Calculated properties

Q: What does PET-OMAD-S (machine-learned potential) give for AgKBr2 in P4/mmm, #123?
A: The average volume per atom is 28 Å³ per atom.

Task: estimate the MACE-MPA-0 (machine-learned potential) result for A15 V3Ge in Pm-3n.
Answer: average volume per atom 13 Å³ per atom
In experiments on it, the volume is 13.55 Å³/atom (diffraction).

Q: What does DFT (PBE) give for Be2C in Fm-3m (+1.6% biaxial strain in the (001) plane)?
A: The average volume per atom is 7 Å³ per atom.
In experiments on unstrained Be2C (Fm-3m), the volume is 6.77 Å³/atom (diffraction).

Q: What does revTPSS give for TiNaS2 in R-3m, #166?
A: The average volume per atom is 18 Å³ per atom.
As measured, it has a volume of 17.87 Å³/atom (diffraction).